In experiments on AgInSe2 (I-42d), the band gap is 1.18 eV. In experiments on AgInSe2 (chalcopyrite, I-42d), the band gap is 1.24 eV (direct) and the density is 5.81 g/cm³ (X-ray). At the r2SCANh level, CuAu-ordered AgInSe2 (space group P-4m2) shows a calculated min. direct gap of 0.74 eV, a calculated band gap including spin-orbit coupling of 0.67 eV, a density ρ of 5.66 g/cc and an E_hull (compound itself excluded from the hull) of 12 meV atom⁻¹.
At the HSE06 hybrid DFT level, Li3GeS (space group R-3m) shows a calculated min. direct gap of 1.50 eV and a calculated band gap including spin-orbit coupling of 1.22 eV.
At the HSE06 hybrid DFT level, hexagonal KBa2PCl2 (space group P63mc, hexagonal) shows a calculated min. direct gap of 2.13 eV and a calculated band gap including spin-orbit coupling of 2.12 eV.
At the HSE06 hybrid DFT level, Ca6MgO7 (space group R-3) shows a calculated min. direct gap of 6.02 eV.
Experimentally, Li2MgSnSe4 (Pmn21) has a band gap of 2.62 eV (orthorhombic diamond-like, powder, 300 K, UV-vis-NIR diffuse reflectance). According to HSE06 hybrid DFT, orthorhombic Li2MgSnSe4 (space group Pmn21, orthorhombic) has a calculated min. direct gap of 2.64 eV and a calculated band gap including spin-orbit coupling of 2.53 eV.
According to HSE06 hybrid DFT, rhombohedral LaMoN3 (space group R3c, rhombohedral) has a calculated min. direct gap of 2.35 eV and a calculated band gap including spin-orbit coupling of 1.92 eV.
According to r2SCAN meta-GGA, orthorhombic RbBaVSe4 (space group Pnma, orthorhombic) has a calculated min. direct gap of 1.06 eV.
At the HSE06 hybrid DFT level, ScIrO4 (space group P21/c) shows a calculated min. direct gap of 1.34 eV.
At the HSE06 hybrid DFT level, monoclinic CsAl3Sb2Te2 (space group C2/c, monoclinic) shows a calculated min. direct gap of 1.95 eV and a calculated band gap including spin-orbit coupling of 1.75 eV.
Experiment gives NaBiS2 (alloy, Fm-3m) a band gap of 1.4 eV (nanostructure, optical absorption). According to r2SCAN+rVV10, tetragonal NaBiS2 (space group P41212, tetragonal) has a calculated min. direct gap of 1.32 eV.
At the HSE06 hybrid DFT level, orthorhombic Sr3GeTe (space group Pnma, orthorhombic) shows a calculated min. direct gap of 0.36 eV and a calculated band gap including spin-orbit coupling of 0.35 eV.
At the HSE06 hybrid DFT level, hexagonal Sn6SiO8 (space group P63mc, hexagonal) shows a calculated min. direct gap of 2.58 eV, a calculated band gap including spin-orbit coupling of 2.56 eV, a density ρ of 5.21 g/cc and an E_hull (compound itself excluded from the hull) of 49 meV atom⁻¹.
At the HSE06 hybrid DFT level, triclinic Ca2Y2HfSi3O13 (space group P-1, triclinic) shows a calculated min. direct gap of 5.71 eV.
At the HSE06 hybrid DFT level, orthorhombic BaPb2Ti2O7 (space group Imm2, orthorhombic) shows a calculated min. direct gap of 3.74 eV and a calculated band gap including spin-orbit coupling of 3.42 eV.
At the r2SCAN+U level, Li3MnScTiO6 (space group C2) shows a calculated min. direct gap of 2.34 eV.
According to HSE06 hybrid DFT, rhombohedral Cs3Al2H3F6 (space group R-3c, rhombohedral) has a calculated min. direct gap of 6.65 eV.
In experiments on MgTe (F-43m), the band gap is 3.6 eV. At the SCAN level, NiAs-type MgTe (space group P63/mmc, hexagonal) shows a calculated min. direct gap of 2.57 eV.
According to HSE06 hybrid DFT, monoclinic Hf7TeO16 (space group C2, monoclinic) has a calculated min. direct gap of 5.23 eV.
According to HSE06 hybrid DFT, monoclinic HfTiO4 (space group P2/c, monoclinic) has a calculated min. direct gap of 4.98 eV.
When CdIn2S4 (Fd-3m) is measured, the smallest direct gap is 2.62 eV (300 K, absorption). When CdIn2S4 (spinel, Fd-3m) is measured, the band gap is 2.3 eV. At the HSE06 hybrid DFT level, inverse spinel CdIn2S4 (space group Imma, orthorhombic) shows a calculated min. direct gap of 1.24 eV and a calculated band gap including spin-orbit coupling of 1.22 eV.
According to HSE06 hybrid DFT, BiCuOSe (space group P4/nmm) has a calculated min. direct gap of 1.24 eV.
According to HSE06+D3, tetragonal LiCd2AlTe4 (space group I-42m, tetragonal) has a calculated min. direct gap of 2.63 eV, a calculated band gap including spin-orbit coupling of 2.33 eV, a density ρ of 5.21 g/cc and an E_hull (compound itself excluded from the hull) of 2 meV atom⁻¹.
According to r2SCAN+rVV10, monoclinic NaLiHfGeO5 (space group P21, monoclinic) has a calculated min. direct gap of 4.24 eV.
In experiments on SiO2 (P42/mnm), the optical gap is 8.75 eV (single crystal, 290 K, optical absorption threshold). According to HSE06 hybrid DFT, SiO2 (space group C2/m) has a calculated min. direct gap of 7.52 eV.
Measurements on MgSb2O6 (P42/mnm) find an optical gap of 4.3 eV (powder, optical). According to HSE06 hybrid DFT, trigonal MgSb2O6 (space group P321, trigonal) has a calculated min. direct gap of 4.12 eV.
According to r2SCAN meta-GGA, Li2BaSrSb2 (space group P-3m1) has a calculated min. direct gap of 1.36 eV and a calculated band gap including spin-orbit coupling of 0.86 eV.
At the HSE06 hybrid DFT level, monoclinic Na3Sb2Te2O12F (space group Cm, monoclinic) shows a calculated min. direct gap of 2.50 eV and a calculated band gap including spin-orbit coupling of 2.47 eV.
According to HSE06 hybrid DFT, rhombohedral Na3BO3 (space group R-3c, rhombohedral) has a calculated min. direct gap of 4.25 eV.
According to HSE06 hybrid DFT, rhombohedral V14Mo14PoO76 (space group R3, rhombohedral) has a calculated min. direct gap of 1.08 eV.
At the HSE06+D3 level, W4Sb3As3Se8 (space group P3) shows a calculated min. direct gap of 1.19 eV and a density ρ of 7.80 g/cc.
When Ca3GeO (Imma) is measured, the band gap is 0.8 eV (powder, diffuse reflectance). According to HSE06 hybrid DFT, orthorhombic antiperovskite Ca3GeO (space group Pnma, orthorhombic) has a calculated min. direct gap of 0.65 eV, a density ρ of 3.30 g/cc and an E_hull (compound itself excluded from the hull) of -14 meV atom⁻¹.
At the HSE06 hybrid DFT level, trigonal LiMg2(OH)2F3 (space group P3m1, trigonal) shows a calculated min. direct gap of 5.92 eV.